First-principles data

rhombohedral LiNbSe3 in #161 by HSE06@PBE → calculated min. direct gap 1.173 eV
hexagonal InGaO3, ε_[0001] = +0.5%, uniaxial by DFT (PBEsol) → static ε_r 13
rhombohedral In3GaP3As in #160, (0001)-plane biaxial strain: -2% by DFT (PBEsol) → unit-cell edge length a 4.033 angstrom, lattice parameter c 40.95 angstrom, density ρ 5.027 g/cm3, ⟨d_NN⟩ 2.469 angstrom, d_min(P–first shell) 2.351 angstrom, distance from P to its farthest first-shell neighbor 2.541 angstrom
B2 RuAl by RPBE → DOS within ~0.2 eV of E_F 0.826 states/eV per atom, average v_F 5.367 10⁵ m/s, polycrystalline shear modulus in the Voigt-Reuss-Hill approximation 104.2 GPa, E_Hill 265.6 GPa, elastic modulus C11 306.5 GPa, elastic modulus C12 141.4 GPa; vs observed: shear modulus = 106 GPa (polycrystal, experimental column of Table 8), Young's modulus = 267 GPa (B2)
triclinic Tl2SnSe3 in #2 by DFT (PBEsol) → formation energy from the elements -0.3 eV atom⁻¹
InGaSeS in P3m1, at 3 GPa by HSE06 hybrid DFT → calculated bandgap 1.6 eV
monoclinic BaZr2O5 in #12 by rigid-ion Morse (force field) → bulk modulus 129 GPa
rhombohedral AlBN2 in #160, (0001)-plane biaxial strain: +2% by r2SCAN meta-GGA (remark: doubtful) → m_h* (harmonic average over directions) 0.634 m₀